Al3GaSb3As (space group Pmm2, #25) ((100) in-plane biaxial strain of +1.5%, no out-of-plane cell relaxation) was studied in DFT (PBEsol), where its energy relative to the unstrained cell equals 5.157 meV/atom and its mean in-plane stress, positive in tension equals 1.947 GPa. Within DFT (PBEsol), BeZn5SSe5 (space group Pm) is found to have a formation energy of -0.7 eV/atom. Within vdW-DF3-opt1, alpha-WO3 (space group P4/nmm, #129) (under +1.5% shear between [001] and [110]) is found to have an energy relative to the unstrained cell of 0.585 meV/atom and a shear stress of 0.880 GPa. Within DFT (PBEsol), GaIn2Sc3N6 (space group P3m1, #156) is found to have an elastic constant C13 of 111.5 GPa, an elastic constant C33 of 165.9 GPa, an elastic constant C44 of 50.30 GPa, a Poisson's ratio (Hill average) of 0.347, a longitudinal speed of sound in a polycrystal of 6.415 km/s and a transverse speed of sound in a polycrystal of 3.102 km/s. Within HSE12s+SOC, Al5Rh4Ni (space group P4/m, #83) is found to have a theoretical band gap of 0.0 eV. Within HSE06 hybrid DFT, Zn3La (space group Pmmn, #59) (remark: without LO-TO splitting) is found to have a highest zone-center phonon of 200 cm-1. As measured, SrCN2 (R-3m) at ambient pressure has a = 3.973, c = 15.028 Å (293 K, diffraction). beta-SrCN2 (space group R-3m, #166) (pressure: 8 GPa) was studied in DFT (PBEsol), where its lattice constant a equals 3.755 Å, its lattice constant c equals 14.96 Å, its density equals 3.481 g/cm³, its mean distance to the nearest neighbour equals 1.549 Å, its shortest distance from N to its first shell of neighbours equals 1.229 Å and its longest distance from N to its first shell of neighbours equals 1.229 Å. Within HSE06 hybrid DFT, In2La4CaSrN2 (space group I4/mmm, #139) is found to have a volume of 27 Å³/atom. Within DFT (PBEsol), ZrGeO4 (space group I41/a, #88) (pressure: 10 GPa) is found to have an elastic constant C33 of 397.6 GPa, an elastic constant C44 of 85.31 GPa, a Poisson's ratio (Hill average) of 0.335, a longitudinal speed of sound in a polycrystal of 7.955 km/s, a transverse speed of sound in a polycrystal of 3.964 km/s and an elastic Debye temperature of 615.0 K. Within HSE12s, In4PN2Sb (space group Pm, #6) is found to have a theoretical band gap of 0.0 eV. Within HSE06 hybrid DFT, Be2Cd2SSe3 (space group P3m1, #156) is found to have a formation energy of -0.8 eV/atom. SiGe (space group R-3m, #166) was studied in HISS, where its theoretical smallest direct gap equals 1.513 eV. Within r2SCAN meta-GGA, BiK3Se4 (space group Cmmm, #65) (remark: without LO-TO splitting) is found to have a highest zone-center phonon of 185 cm-1. Sr3Ag2Cd2P4 (space group P-3m1) was studied in PET-OMat-S (machine-learned potential), where its bulk modulus equals 55 GPa. Within DFT (PBEsol), GaLuRb2Br6 (space group R-3, #148) is found to have an electron effective mass of 0.63 m_e. Within r2SCAN meta-GGA, Sr5Se4Te (space group Immm, #71) (+2.4% [001] uniaxial strain) is found to have an energy relative to the unstrained cell of 3.500 meV/atom and a uniaxial stress, positive in tension of 1.447 GPa. Within CAM-B3LYP+SOC, Ge5S2Se3 (space group I4/mmm) (remark: doubtful: this method may have relaxed the cell to another structure than the given one) is found to have a volume of 24 Å³/atom. Measurements on unstrained S (Fddd) find a highest zone-centre phonon of 476.8 cm⁻¹ (vibrational spectroscopy below 20 K). Within DFT-LDA, S (space group P3221) (+1.5% uniaxial strain along [0001], other dimensions held) (remark: doubtful: it relaxed to a cell whose proportions differ from the given one's by over 8%; without LO-TO splitting) is found to have a highest zone-center phonon of 487 cm-1. Within r2SCAN meta-GGA, Sr2STe (space group P4/mmm, #123) (constrained to the Ba2STe lattice) is found to have a theoretical smallest direct gap of 2.651 eV. Within TM, IrBa (space group P63/mmc, #194) is found to have a density of states within about 0.2 eV of the Fermi level of 0.467 states/eV per atom and a mean Fermi velocity of 6.525 10⁵ m/s. CuNiSrSi (space group R3m, #160) was studied in r2SCAN meta-GGA (remark: doubtful), where its Drude plasma energy (along c) equals 1.405 eV and its resistivity times mean free path, ρλ (along c) equals 110.2 10⁻¹⁶ Ω m². Within DFT (PBEsol), HgCd5Se4Te2 (space group P3m1, #156) is found to have a volume of 30 Å³/atom. Experiment gives unstrained Sn2S3 (Pnma) a volume of 23.28 Å³/atom (diffraction). Within r2SCAN meta-GGA, ottemannite (Sn2S3) (+0.5% [010] uniaxial strain) is found to have a volume of 25 Å³/atom. Within DFT (PBEsol), Ni2Co3 (space group I4/mmm) is found to have a formation energy of 0.1 eV/atom.